First-principles data

Q: What does PBE+D3 give for rhombohedral β-CuCNS?
A: The electron effective mass is 1.39 m_0.

Task: estimate the PBEsol result for orthorhombic ordered Mg0.5Zn0.5O (#46) (under uniaxial strain of +1.5% in the [010] direction).
Answer: electron effective mass 0.25 m_0

Task: estimate the SCAN result for Cs4TlNbBr12 (R-3m) (remark: doubtful).
Answer: electron effective mass 2.67 m_0

Task: estimate the r2SCAN+D3(BJ) result for InB3N4 (Imm2) (remark: doubtful: the gap is so narrow that the bands may be inverted).
Answer: electron effective mass 0.63 m_0

Task: estimate the LDA result for SbSI (Pnma) (+2% biaxial strain in the (001) plane).
Answer: electron effective mass 0.30 m_0

Q: What does r2SCAN give for H4NF (P63mc)?
A: The electron effective mass is 0.63 m_0.

Task: estimate the r2SCAN result for monoclinic InGa2Al3N6 (#8) (under uniaxial strain of +1% in the [001] direction).
Answer: electron effective mass 0.24 m_0

Task: estimate the r2SCAN+rVV10+SOC result for PbCdPF (P4/nmm) (remark: doubtful).
Answer: electron effective mass 0.30 m_0

Task: estimate the r2SCAN result for a two-dimensional structure of SnS (tin monosulfide).
Answer: electron effective mass 0.26 m_0

Task: estimate the PBE+U result for monoclinic Ba2SrTi3O9 (#8) (ε_biax = -0.5% in the (001) plane) (remark: doubtful).
Answer: electron effective mass 0.66 m_0

Q: What does revPBE give for Pb6S5Se (P-3m1) (+3% biaxial strain in the (0001) plane)?
A: The electron effective mass is 0.17 m_0.

Q: What does r2SCAN give for In3Ga2AlP6 (Cm) (on the lattice of In3Ga2AlAs6)?
A: The electron effective mass is 0.06 m_0.

Task: estimate the PBEsol result for a two-dimensional structure of GeSb2Te4 (GST124) (remark: doubtful).
Answer: electron effective mass 0.11 m_0

Q: What does PBE+D3(BJ) give for monoclinic SnSSe (#8) (under uniaxial strain of +1% in the [010] direction)?
A: The electron effective mass is 0.32 m_0.

Task: estimate the PBE result for orthorhombic KAgAlF5 (#47) (shear strain of +3.38% between the [001] and [100] directions).
Answer: electron effective mass 0.65 m_0

Q: What does PBE give for rhombohedral KBiO2 (#166)?
A: The electron effective mass is 0.35 m_0.

Task: estimate the PBEsol result for orthorhombic SrPbHfTiO6 (#47).
Answer: electron effective mass 0.73 m_0

Task: estimate the PBEsol result for tetragonal In2GaAlN4 (#82).
Answer: electron effective mass 0.12 m_0

Task: estimate the r2SCAN result for rhombohedral Zn2HfSnO6 (#146) (pressurized to 4 GPa).
Answer: electron effective mass 0.32 m_0

Q: What does LDA give for BaMg2P2 (P-3m1) (+2.25% biaxial strain in the (0001) plane, other dimensions held)?
A: The electron effective mass is 0.38 m_0.

Task: estimate the PBEsol result for rhombohedral MgCdSnGeO6 (#146) (under uniaxial strain of +2% in the [1-100] direction).
Answer: electron effective mass 0.22 m_0

Task: estimate the LDA result for monoclinic Na3AlP2 (#15).
Answer: electron effective mass 0.20 m_0

Task: estimate the r2SCAN result for a two-dimensional structure of WSSe (uniaxial ε = +2% along the shortest lattice translation).
Answer: electron effective mass 0.29 m_0

Task: estimate the PBEsol result for tetragonal Ba2ZrHfO6 (#123).
Answer: electron effective mass 0.47 m_0

Q: What does r2SCAN give for hexagonal perovskite rubidium nickel chloride ((0001)-plane biaxial strain: -2.25%, cell clamped out of plane) (remark: doubtful)?
A: The electron effective mass is 4.59 m_0.

Task: estimate the PBEsol result for CdTaVO6 (P-1) (P-1 order with 67% unlike pairs) (remark: doubtful).
Answer: electron effective mass 2.96 m_0

Task: estimate the PBE+D3 result for orthorhombic ZnGeN2 (Pna21).
Answer: electron effective mass 0.17 m_0

Q: What does PBEsol give for zincblende gallium arsenide (pressurized to 3 GPa)?
A: The electron effective mass is 0.04 m_0.
Measurements on GaAs (zinc blende, F-43m) at ambient pressure find an electron mass of 0.067 m_e (literature value).

Task: estimate the PBEsol result for MgZn4O5 (R-3m).
Answer: electron effective mass 0.22 m_0

Task: estimate the LDA result for tetragonal Mg4ScNbO8 (#82).
Answer: electron effective mass 0.55 m_0

Q: What does LAK give for KLaSn2O6 (P4/mmm)?
A: The electron effective mass is 0.26 m_0.

Q: What does PBEsol give for As3N5 (Imm2)?
A: The electron effective mass is 0.23 m_0.